When orthorhombic ordered Mg0.25Zn0.75S0.5Se0.5 [Pmm2, No. 25] is calculated with HLE17, the theoretical band gap is 2.78 eV.

We ran HSEsol on rhombohedral AlCl3 [R-3, No. 148] and found that its theoretical band gap is 6.69 eV.

When hcp Fe [P63/mmc] (+2% uniaxial strain along [1-100]) is calculated with PET-OMat-S (machine-learned potential), the volume is 10.3 Å³/atom. In experiments on unstrained Fe (Im-3m), the volume is 11.64 Å³/atom (10 K, diffraction).

When rhombohedral ordered GeS0.4Se0.2Te0.4 [R-3m, No. 166] is calculated with PET-MAD-S 1.6 (machine-learned potential), the elastic constant C44 is 48.80 GPa, the Poisson's ratio (Hill average) is 0.244, the longitudinal speed of sound in a polycrystal is 4.365 km/s, the transverse speed of sound in a polycrystal is 2.541 km/s and the elastic Debye temperature is 294.9 K.